With HSE06, we obtain for Fe3O2(O2)3 (space group R-3m, no. 166) an atomic volume of 11 Å^3/atom.

With r2SCAN+rVV10, we obtain for Mg2CdSeS2 (space group Cmc2_1, no. 36) an atomic volume of 24 Å^3/atom.

Calculations on NiV4(PO4)6 (space group P-1, no. 2) with r2SCAN+U yield an atomic volume of 11 Å^3/atom.

With r2SCAN+U, we obtain for MnCr2O4 (space group Fd-3m) an atomic volume of 11 Å^3/atom. Experiment gives it a volume of 10.72 Å³/atom (diffraction).

Calculations on stannite Cu2HgSnS4 with r2SCAN+rVV10 yield an atomic volume of 21 Å^3/atom.

With r²SCAN, we obtain for Zn2Sn2As3N (space group C2, no. 5) an atomic volume of 22 Å^3/atom.

Calculations on Ag2AuIn (space group I4/mmm, no. 139) with r²SCAN yield an atomic volume of 18 Å^3/atom.

Calculations on Co2GeO4 (space group Fd-3m) with r²SCAN yield an atomic volume of 10 Å^3/atom.

Calculations on V5Ga2C3 (space group R-3m, no. 166) with r²SCAN yield an atomic volume of 11 Å^3/atom.

Calculations on ThIr2Ge2 (space group P4/nmm, no. 129) with r²SCAN yield an atomic volume of 18 Å^3/atom.

With r²SCAN, we obtain for TiCu3Zn (space group Cmcm, no. 63) an atomic volume of 13 Å^3/atom.

With r²SCAN, we obtain for Sc2Zr2Co2In5 (space group Pbam, no. 55) an atomic volume of 20 Å^3/atom.